First-principles data

AgBiP2S6 (#2) was studied in vdW-DF-cx, where its formation energy equals -0.30 eV/atom. L12 ScPt3 was studied in PET-OMat (a learned potential that was trained on PBE), at its own relaxed structure and not DFT's, where its formation energy equals -1.05 eV/atom. In the lab, ScPt3 (Pm-3m) shows a formation enthalpy of -380 kJ/mol. Sr2(VO)3(SeO3)5 (Pnma) was studied in SCAN, where its formation energy equals -1.88 eV/atom. Within B3LYP, KAg11V4O16 (#61) is found to have a formation energy of -1.41 eV/atom. La2ZrS5 (#62) was studied in optB88-vdW, where its formation energy equals -2.18 eV/atom. full-Heusler Co2FeSi was studied in PBEsol, where its formation energy equals -0.39 eV/atom. Measurements on it find a formation enthalpy of -154 kJ/mol, or -0.398 eV/atom (powder, 298 K, high-temperature direct synthesis calorimetry). δ-YH2 (#225) was studied in BLYP, where its formation energy equals -0.70 eV/atom. Measurements on YH2 (Fm-3m) find a formation enthalpy of -219.6 kJ/mol (quoted from Khatamian and Manchester's Y-H assessment). Within r²SCAN+D3, uraninite (UO2) is found to have a formation energy of -3.67 eV/atom. Measurements on UO2 (Fm-3m) find a formation enthalpy of -1085 kJ/mol (uraninite, 298.15 K, combustion calorimetry). monoclinic WO2 was studied in r²SCAN+D4, where its formation energy equals -2.12 eV/atom. When it is measured, the formation enthalpy is -590 kJ/mol (298 K). Within HSE06, Heusler Cu2NiSn is found to have a formation energy of 0.01 eV/atom. In the lab, Cu2NiSn (alloy, Fm-3m) shows a formation enthalpy of -56.39 kJ/mol (298 K, tin solution drop calorimetry). CsTmCdTe3 (#63) was studied in SCAN, where its formation energy equals -1.20 eV/atom. Within HSE06+D3, beta-CdTeO3 (Pnma) is found to have a formation energy of -1.13 eV/atom. When CdTeO3 (phase not stated) is measured, the formation enthalpy is -645.6 kJ/mol (crystalline). Within vdW-DF-cx, A15 Nb3Sn (Pm-3n) is found to have a formation energy of -0.20 eV/atom. Measurements on NbSn0.3333 (alloy, Pm-3n) find a formation enthalpy of -21.59 kJ/mol (298 K, Knudsen effusion mass spectrometry at high temperature). γ-Sn3N4 was studied in revPBE, where its formation energy equals 0.40 eV/atom. Within BEEF-vdW, brannerite-type MgV2O6 (remark: it relaxed far from the starting structure) is found to have a formation energy of -2.50 eV/atom. When it is measured, the formation enthalpy is -2200 kJ/mol (298 K, Kubaschewski's thermochemical tables). Nb3Br8 (#166) was studied in r²SCAN+rVV10, where its formation energy equals -1.12 eV/atom. Within HSEsol, defect chalcopyrite HgGa2S4 (#82) is found to have a formation energy of -0.68 eV/atom. lacunar spinel GaV4Se8 (F-43m) was studied in PBEsol, where its formation energy equals -0.75 eV/atom. GaCl3 (#12) was studied in LDA, where its formation energy equals -1.26 eV/atom. Experiment gives GaCl3 (C2/m) a formation enthalpy of -525 kJ/mol (298 K, thermochemical tables). Within MS2, geikielite (MgTiO3) (#148) is found to have a formation energy of -3.09 eV/atom. As measured, it has a formation enthalpy of -1570 kJ/mol (298 K, Kubaschewski's thermochemical tables). cubic perovskite KMnF3 (Pm-3m) was studied in BLYP, where its formation energy equals -2.70 eV/atom. Within MS2, ThSi2 (P6/mmm) is found to have a formation energy of -0.49 eV/atom. Experimentally, ThSi2 (P6/mmm) has a formation enthalpy of -174.1 kJ/mol (hexagonal, 298 K). Within BLYP, phenakite-type Li2MoO4 is found to have a formation energy of -2.40 eV/atom. Experimentally, it has a formation enthalpy of -1520 kJ/mol (298.15 K, National Bureau of Standards evaluation of thermochemical measurements). Within revTPSS, D024 ZrPd3 (#194) is found to have a formation energy of -0.85 eV/atom. Measurements on it find a formation enthalpy of -338 kJ/mol.